1. BaCuPS4 in I-4, +1.5% biaxial strain in the (001) plane: DFT-PBEsol V/N 25.3 A^3/atom
2. orthorhombic Zn₇S₃Se₄ in Imm2, biaxial ε_∥ = +1%, (001) plane: DFT-PBEsol V/N 21.2 A^3/atom
3. monoclinic Ge₆Se₅Te in C2/m, uniaxially strained by -1.5% along [100]: DFT-PBEsol V/N 22.0 A^3/atom
4. rhombohedral Si₉C₇ in R3m, P = 1 GPa: rev-vdW-DF2 V/N 11.6 A^3/atom
5. trigonal S (elemental sulfur) in P3₂21: HSE06+D3 V/N 26.8 A^3/atom; vs lab value: S (Fddd): volume 25.32 Å³/atom (diffraction)
6. Cd3Zn5S4Se4 in P3m1: Stillinger-Weber (force field) V/N 23.0 A^3/atom
7. Ba2Zr2N5 in P4/mmm: MACE-MPA-0 (machine-learned potential) V/N 18.1 A^3/atom
8. rhombohedral BaSiF in R3̄m: DFT-r2SCAN V/N 23.0 A^3/atom
9. orthorhombic Ru₂ReY₂ in Immm: DFT-HSE06 V/N 20.0 A^3/atom
10. B11 AuTi in P4/nmm, uniaxially strained by +1.6% along [001]: r2SCAN-L V/N 17.1 A^3/atom; vs lab value: unstrained AuTi (Pm-3m): volume 17.23 Å³/atom (diffraction)
11. RbScGaF7 in Amm2, -1.2% uniaxial strain along [001]: DFT-PBEsol V/N 13.3 A^3/atom
12. WOBr3 in C2/m: r2SCAN+rVV10 V/N 24.9 A^3/atom
13. tetragonal Ag₂SmGe₂ in I4/mmm, biaxial ε_∥ = -2%, (001) plane: DFT-PBEsol V/N 19.4 A^3/atom
14. trigonal Zn₂Ag₂Sr₃P₄ in P3̄m1, biaxial ε_∥ = -2.4%, (101̄0) plane: DFT-PBEsol V/N 20.9 A^3/atom
15. monoclinic ZnHgMg₂S₄ in Cm, biaxial ε_∥ = +3%, (010) plane: DFT (LDA) V/N 22.4 A^3/atom
16. tetragonal Ni₅GeS₂ in I4/mmm: r2SCAN+rVV10 V/N 13.3 A^3/atom